Calculated properties

[vdW-DF2] scandium niobate (P2/c), at the lattice parameters of AlNbO₄: computed smallest direct gap = 3.470 eV [experimental value: ScNbO4 (P2/c): optical gap = 4.8 eV (from a fit with excitons, not a Tauc plot, at room temperature, by diffuse reflectance, on a powder)]
[B3LYP] AlGa₃Se₆ (P1): computed smallest direct gap = 2.192 eV, shear modulus (Hill average) = 19.96 GPa, Young's modulus (Hill average) = 48.03 GPa, Poisson's ratio (Hill average) = 0.203, longitudinal speed of sound in a polycrystal = 3.521 km/s, transverse speed of sound in a polycrystal = 2.149 km/s
[HSEsol] GePtO₄ (I4₁md): computed smallest direct gap = 2.962 eV
[DFT-HSE06] In3AlP2Sb2 (Pmm2): computed smallest direct gap = 0.787 eV